Task: estimate the r2SCAN result for Y₂Au₃Al₅ in Cmc2₁, No. 36.
Answer: volume per atom 18.9 Å^3/atom

Task: estimate the r2SCAN+U result for NiMn(BO₃)₂ in R3̄, No. 148.
Answer: mean sound velocity (Debye average) 5.38 km s⁻¹, fastest elastic wave speed in any crystal direction 9.87 km s⁻¹, minimum sound velocity over all directions 4.09 km s⁻¹, acoustic impedance Z (polycrystal) 38.5 MRayl and κ_min (Cahill, 300 K) 1.68 W/(m K)

Q: What does HSE06 give for Cs₂GeTe₃ in P1̄, No. 2?
A: The magnetization M is 0.00 μ_B/atom.

Task: estimate the r2SCAN result for Bi₃ScO₇ in C222₁, No. 20.
Answer: mass density 8.35 g/cm^3, energy above the convex hull of competing phases 91 meV per atom, cohesive energy per atom 4.48 eV per atom and Fermi-level density of states 0.07 per eV per atom

Q: What does AMSET without the carriers' screening of phonons (r2SCAN's bands fitted to HSE06's, with spin-orbit coupling) give for sulvanite-type Cu₃TaTe₄ (temperature: 600, bands: hse06, carriers: electrons, doping: 19)?
A: The POP share of the total electron scattering rate at 600 K (pure crystal) is 75 %, the 1/τ_POP (electrons, pure crystal, 600 K) is 24.8 per ps and the AMSET-predicted Seebeck coefficient α at 600 K for 10¹⁹ cm⁻³ electron doping is -517 uV/K.

Task: estimate the r2SCAN, for one domain at 0 K result for LiSrPO₄ in P31c, No. 159.
Answer: magnitude of d_33 along [001] 0.3 pC/N

Q: What does r2SCAN give for the (210) surface of Cu2ZnSiSe2S2 in C2?
A: The γ_surf is 0.52 J m-2.

Task: estimate the r2SCAN+rVV10 result for Sn₃Se₂S in Pnma, No. 62.
Answer: shear modulus G 20 GPa and E 49 GPa

Q: What does r2SCAN give for Bi₃Ir₈Sb₅Se₅S₃ in R3, No. 146?
A: The volume per atom is 20.0 Å^3/atom.

Task: estimate the r2SCAN result for Ti₃O₃N₂ in Cmcm, No. 63.
Answer: mass density 3.99 g/cm^3, energy above the convex hull of competing phases 14 meV per atom and cohesive energy per atom 6.62 eV per atom

Task: estimate the HSE06 result for pyrite-type SnO₂ in Pa3̄, No. 205 (temperature: 300).
Answer: lattice thermal conductivity along the c axis at 300 K (BTE, HSE06) 20.83 W/(m K) and HSE06 isotope effect P = κ_pure/κ_nat − 1 on the lattice thermal conductivity at 300 K 3.5 %
In the lab, SnO2 (P42/mnm) shows a thermal conductivity of 98 W/(m K) (along c, 300 K).

Task: estimate the r2SCAN+rVV10 result for ScZrN₂ in P6₃/mmc, No. 194.
Answer: bulk modulus B 238 GPa